## ordered Sn0.5Ge0.5 (F-43m)
PET-OMat-S (machine-learned potential) results
Vickers hardness (empirical estimate): 4.077 GPa
longitudinal speed of sound in a polycrystal: 3.870 km/s
transverse speed of sound in a polycrystal: 2.258 km/s
elastic Debye temperature: 240.0 K

## sinoite (Si2N2O), biaxially strained by +1% in the (001) plane
MACE-MPA-0 (machine-learned potential) results
remark: without LO-TO splitting
top optical phonon: 1012 cm⁻¹

## CdHgIn2Al2O8 (Pm), under biaxial strain of -2.4% in the (001) plane, other dimensions fixed
AM05 results
energy relative to the unstrained cell: 15.28 meV/atom
mean in-plane stress, positive in tension: -8.568 GPa

## TiTaGe2 (Pmm2), -2% biaxial strain in the (100) plane
DFT-PBEsol results
density of states within about 0.2 eV of the Fermi level: 0.490 states/eV per atom
mean Fermi velocity: 5.305 10⁵ m/s
mean in-plane stress, positive in tension: -3.242 GPa

## B1 HfN, biaxially strained by -1.2% in the (001) plane
DFT-PBEsol results
remark: without LO-TO splitting
top optical phonon: 547 cm⁻¹

## Nb (Im-3m)
DFT-r2SCAN results
volume: 18.0 Å³ per atom
expt.: volume 18.07 Å³/atom (diffraction)

## Ru-Co-Al compound RuCoAl2 (P4/mmm), under uniaxial strain of +2% in the [110] direction, other dimensions fixed
DFT (LDA) results
density of states within about 0.2 eV of the Fermi level: 0.593 states/eV per atom
mean Fermi velocity: 4.060 10⁵ m/s

## gallium antimonide GaSb
DFT (LDA) results
remark: without LO-TO splitting
top optical phonon: 229 cm⁻¹
expt.: highest zone-centre phonon 225.6 cm⁻¹ (zinc blende, Raman scattering)

## ordered Hf0.5Zr0.5N (P4/nmm)
vdW-DF-C09 results
density of states within about 0.2 eV of the Fermi level: 0.296 states/eV per atom

## gallium sulfide GaS, 2D sheet, +0.8% uniaxial strain along the shortest lattice vector
SCAN results
ionization potential: 6.50 eV

## Sn2S3Se (P3m1), +1% biaxial strain in the (0001) plane
GW (G0W0@LDA) results
calculated band gap: 0.97 eV

## cubic Laves phase Au2Pb
DFT (LDA) results
volume: 20.6 Å³ per atom
expt.: volume 20.75 Å³/atom (diffraction)